Calculated properties

hexagonal AgI (space group P6_3/mmc, #194) / HSE / calculated Eg^dir: 2.16 eV [measured: AgI (P63mc): band gap = 2.8 eV]
orthorhombic Rb2CuSb (space group Cmcm, #63) / HSE / calculated Eg^dir: 1.75 eV / density: 4.00 g/cm³ / energy relative to competing phases: -32 meV per atom
MgGa2Ge2O8 (space group Cmce) / HSE / calculated Eg^dir: 4.15 eV / density: 5.35 g/cm³
cubic antiperovskite Sr3PN / HSE / calculated Eg^dir: 1.30 eV
trigonal LiSbPoO6 (space group P312, #149) / HSE / calculated Eg^dir: 2.61 eV
KBaP (space group P63/mmc) / HSE / calculated Eg^dir: 1.60 eV
triclinic K2ZrSnTe5 (space group P-1, #2) / r2SCAN+rVV10 / calculated Eg^dir: 0.27 eV
tetragonal Li5VOF5 (space group P4/mmm, #123) / HSE / calculated Eg^dir: 3.87 eV / density: 3.13 g/cm³
cubic Sr2RuH6 (space group Fm-3m, #225) / HSE / calculated Eg^dir: 3.69 eV
Bi2Ge2S5 (space group P-3m1) / HSE / calculated Eg^dir: 1.00 eV / calculated SOC-corrected band gap: 0.61 eV
rhombohedral CdCN2 (space group R-3m, #166) / HSE / calculated Eg^dir: 3.68 eV / density: 4.75 g/cm³ / energy relative to competing phases: 99 meV per atom
tetragonal PbCrO4 (space group I4_1/amd, #141) / HSE / calculated Eg^dir: 2.68 eV [measured: PbCrO4 (monazite, monoclinic P21/n, P21/c): band gap = 2.3 eV (optical absorption)]
monoclinic Zn14As2S17 (space group Cm, #8) / HSE / calculated Eg^dir: 2.40 eV
monoclinic As2P2S4 (space group C2/c, #15) / HSE / calculated Eg^dir: 2.92 eV
triclinic ordered In0.5Ga0.5S (space group P-1, #2) / r²SCAN / calculated Eg^dir: 2.31 eV
orthorhombic K2InBr3 (space group Immm, #71) / HSE / calculated Eg^dir: 3.66 eV